crystal, space group, system, theory, remark, result, experimental value
Sc3Ga3WO12, "R3, rhombohedral", -, PET-MAD-S 1.6+D3(BJ) (machine-learned potential), -, elastic constant C44 88.25 GPa; Poisson's ratio (Hill average) 0.302; longitudinal speed of sound in a polycrystal 6.720 km/s; transverse speed of sound in a polycrystal 3.577 km/s; elastic Debye temperature 539.1 K, -
Ag8Cu7Al, "P3m1, trigonal", -, PET-OMat-S (machine-learned potential), -, elastic constant C44 29.81 GPa; Poisson's ratio (Hill average) 0.363; longitudinal speed of sound in a polycrystal 4.005 km/s; transverse speed of sound in a polycrystal 1.858 km/s; elastic Debye temperature 251.6 K, -
ordered Sn0.25Ge0.75O2, "C2/m, monoclinic", uniaxial [001] strain of +1%, WC, -, calculated band gap 1.52 eV, -
Mg4SnGeSi2O12, P1, -, DFT (PBEsol), -, hole mass (harmonic mean over directions) 4.243 m_e, -
BaMn2Bi2, "I4/mmm, tetragonal", +3.6% equibiaxial strain in (100), DFT-LDA, -, largest spin moment on one atom 3.754 μB, "unstrained BaMn2Bi2 (ThCr2Si2-type, I4/mmm): ordered moment 3.83 μB (single crystal, for Mn, 4 K, single-crystal neutron diffraction)"
spinel zinc gallate, -, uniaxial [111] strain of +2%, GFN1-xTB (tight binding), -, volume 11.8 Å³/atom, -
ordered AgCl0.6I0.4, "Immm, orthorhombic", +3% equibiaxial strain in (001), GFN1-xTB (tight binding), -, "energy relative to the unstrained cell 7.726 meV/atom; mean in-plane stress, positive in tension 1.664 GPa", -
HfNbGe2O8, "I-4m2, tetragonal", -, optB88-vdW, doubtful, density of states within about 0.4 eV of the Fermi level 0.303 states/eV per atom, -
Sr2HgH6, "I4/mmm, tetragonal", -, LAK, doubtful: it includes the strain energy of another functional's geometry, formation energy -0.23 eV/atom, -
KNa2AuO2, "Imm2, orthorhombic", -, DFT (PBE), -, density 4.109 g/cm³; mean distance to the nearest neighbour 2.261 Å; lattice constant a 3.913 Å; lattice constant b 4.496 Å; lattice constant c 14.43 Å; mean distance from the Na site to its first shell of neighbours 2.406 Å, -
MoSn2, P6222, -1.6% biaxial strain in the (0001) plane, DFT (PBEsol), -, "energy relative to the unstrained cell 8.430 meV/atom; mean in-plane stress, positive in tension -4.581 GPa", -
bcc molybdenum, -, -, r2SCAN meta-GGA, -, bulk modulus 272 GPa, bulk modulus 273 GPa (bcc)
CaTiO2S, "P4/mmm, tetragonal", -, MACE-MPA-0 (machine-learned potential), -, formation energy -2.55 eV/atom, -
ordered In0.5Ga0.5Se0.5Te0.5, "R3m, rhombohedral", -3% equibiaxial strain in (0001), PBE+D3(BJ), -, "energy relative to the unstrained cell 12.94 meV/atom; mean in-plane stress, positive in tension -2.415 GPa", -
pyrochlore yttrium pyrogermanate, -, -, DFT (PBE), -, volume 11.4 Å³/atom, Y2Ge2O7 (P41212): volume 13.02 Å³/atom (diffraction)
Ni2PClBr2, -, 2D sheet, RPBE, -, density of states within about 0.2 eV of the Fermi level 0.409 states/eV per atom; spin polarisation near the Fermi level 7.29 %; largest spin moment on one atom 0.858 μB, -
IrPS, "Pmn21, orthorhombic", -, DFT-LDA, -, volume 15.3 Å³/atom, -
VWCN, Pmn21, -, r2SCAN meta-GGA, -, density of states within about 0.2 eV of the Fermi level 0.118 states/eV per atom, -
white tin (tin), -, -, DFT-LDA, doubtful, energy relative to the Pm-3m structure -50.17 meV/atom, -
KCo2SbAs, "I4mm, tetragonal", uniaxial [001] strain of -1.5%, PET-OMat-S (machine-learned potential), -, volume 21.4 Å³/atom, -
bcc tungsten, -, -, WC, -, density of states within about 0.2 eV of the Fermi level 0.459 states/eV per atom; mean Fermi velocity 8.324 10⁵ m/s, -
In3SbP2, "I-4m2, tetragonal", -0.5% equibiaxial strain in (110), LDA+SOC, -, "energy relative to the unstrained cell 0.338 meV/atom; mean in-plane stress, positive in tension -0.396 GPa", -
TiW4, "R-3m, rhombohedral", -, DFT (PBE), -, volume 16.0 Å³/atom, -
NiCuAl2, P4/mmm, -, PET-OMAD-S (machine-learned potential), -, lowest optical phonon at the zone centre (negative if imaginary) 150.6 cm⁻¹, -